revPBE gives the (110) surface plane of CoCu2 (I4/mmm, no. 139) (thickness t = 6.9 Å) a magnetic moment per atom of 0.6 Bohr magnetons per atom.
LDA gives Sn4Ge2PbSi (Pm, no. 6) a density of states within about 0.4 eV of the Fermi energy of 0.226 states/eV per atom.
PET-MAD-S 1.6+D3(BJ) (machine-learned potential) predicts that ZnSiN2 (P3m1) has a Hill shear modulus of 105.8 GPa, an E_Hill of 268.0 GPa, a c11 of 344.1 GPa, a c12 of 126.6 GPa, a c13 of 89.47 GPa and a c33 of 424.6 GPa.
As measured, bulk LaNi2Ge2 (I4/mmm) has a band gap of 0 eV (a metal, no gap). PBEsol predicts that the (100) surface of LaNi2Ge2 (I4/mmm) (4.2 Å film) has a calculated band gap E_g of 0.0 eV.
r²SCAN+D3(BJ) gives a two-dimensional crystal of InBr3 (C2/m, no. 12) (thickness of 2 layers) a nearest-neighbor distance averaged over all atoms of 2.692 Å, a separation of the outermost nuclei along the surface normal of 9.495 Å and a mean interlayer distance of 6.383 Å.
PW91 gives the (111) surface of Fe3Si (Pm-3m) (8.3 Å film) a magnetic moment per atom of 1.6 Bohr magnetons per atom.
PBE+D3(BJ) gives a two-dimensional crystal of Ga2TeSe (P3m1, no. 156) (layer count 1) an E_form of -0.4 eV/atom.
PBEsol predicts that Cu incorporated on the Pt sublattice in Cs2PtC2 (P-3m1, no. 164) (sublattice concentration 1/6) has a lattice parameter a of 5.604 Å, a c of 5.168 Å, a ⟨d_NN⟩ (dopant site, 2-fold coordination) of 1.880 Å and a volumetric strain based on volume per atom of -0.206 %.
PBE predicts that Pt4NiPdSi3 (Pm, no. 6) has a mean atomic volume of 14 Å³/atom.
SCAN predicts that the (100) surface plane of RbGeCl3 (P2_1/m, no. 11) (thickness t = 5.5 Å) has an ionization energy of 6.6 eV.
HSE06@PBE predicts that a two-dimensional crystal of HgSO4 (Pmn2_1, no. 31) (layer count 1) has a calculated direct band gap of 4.249 eV.
PBE gives a (001) film of ZrNi (about 8 Å thick) a density of states within about 0.2 eV of the Fermi energy of 0.966 states/eV per atom.
r2SCAN predicts that Cd incorporated on the Al sublattice (site 1 of 5) in Al5PAs4 (R3m, no. 160) (sublattice concentration 1/15) has a substitution energy of 1.8 eV.
PET-OMat-S (machine-learned potential) predicts that a neutral Te vacancy (site 3 of 3) in Zn2STe (P3m1) (36-atom cell, from the pure elements) has a defect formation enthalpy ΔH_f of 2.6 eV.
rev-vdW-DF2 gives a two-dimensional crystal of FeNbO2Se2 (P2/m, no. 10) (thickness of 2 layers) a nearest-neighbor distance averaged over all atoms of 2.136 Å, a separation of the outermost nuclei along the surface normal of 9.400 Å and a mean interlayer distance of 5.702 Å.
r2SCAN predicts that the (100) surface plane of Hf3CN2 (C2/m, no. 12) (thickness t = 9.7 Å) has a density of states within about 0.2 eV of the Fermi energy of 0.413 states/eV per atom.
r²SCAN+rVV10 predicts that the (001) surface of TiIrSi2 (P21/m) (18.1 Å film) has a WF of 5.0 eV.
r2SCAN predicts that InGaAsSb (Cm, no. 8) has a mean atomic volume of 29 Å³/atom.
PBEsol+D3(BJ) predicts that a two-dimensional crystal of Sn2S3Se (Cm, no. 8) (thickness of 2 layers) (remark: doubtful) has an electron affinity of 5.5 eV.
As measured, NaFeO2 (R-3m) has a saturation moment per atom of 1.25 μB (in a saturating field, pulsed-field magnetization to 25 T). r2SCAN gives α-NaFeO2 (remark: not the ground state) a magnetic moment per atom of 1.2 Bohr magnetons per atom.
HSE06 predicts that a two-dimensional crystal of NiClBr (R3m, no. 160) (thickness of 2 layers) (remark: doubtful) has an ionization energy of 6.8 eV.
r2SCAN predicts that LaGe2TaO8 (I-4m2) has a m_e* of 0.44 m0.
r2SCAN predicts that FeCu5PtNi (Amm2) has an E_form of 0.0 eV/atom.
When CaSi (Cmcm) is measured, the formation enthalpy is -99.21 kJ/mol (powder, 298 K, Knudsen effusion mass spectrometry and microbalance). PBE+D3(BJ) gives CrB-type CaSi an E_form of -0.6 eV/atom.
r2SCAN gives neutral interstitial H in FeSi-type RuSi (P2_13, no. 198) (Si-rich limit, 32-atom supercell) (remark: doubtful: it includes the strain energy of another functional's geometry) a defect formation enthalpy ΔH_f of 1.0 eV.
rVV10 gives a two-dimensional crystal of rucklidgeite (PbBi2Te4) (thickness of 2 layers) an ionization energy of 5.2 eV.
LDA gives Ga incorporated on the Si sublattice (site 1 of 5) in GeSi5C5Sn (P3m1, no. 156) (sublattice concentration 1/15) a density of states within about 0.4 eV of the Fermi energy of 0.102 states/eV per atom.
Experimentally, the (110) surface of GaAs (F-43m) has a surface energy of 0.86 J/m² (zinc-blende, (110) face). PET-MAD-S 1.6+D3(BJ) (machine-learned potential) predicts that the (110) surface plane of ZB GaAs (thickness t = 10.0 Å) has a surface energy per unit area of 0.8 J/m².
r2SCAN gives the (010) surface plane of Ge2SeTe (Cm, no. 8) (thickness t = 10.1 Å) an electron affinity of 4.1 eV.
PET-OMat-S (machine-learned potential) predicts that NiCuIn (P3m1, no. 156) has a lowest q = 0 optical phonon frequency ν_opt (minus sign if imaginary) of 73.44 cm⁻¹.
WC predicts that the (100) surface plane of LaRh2As2 (P4/nmm, no. 129) (thickness t = 4.3 Å) has a density of states within about 0.2 eV of the Fermi energy of 0.897 states/eV per atom.
PBEsol predicts that a (100)-oriented film of InBi (~10 Å thick, outermost Bi replaced by Sb) has a density of states within about 0.2 eV of the Fermi energy of 0.343 states/eV per atom.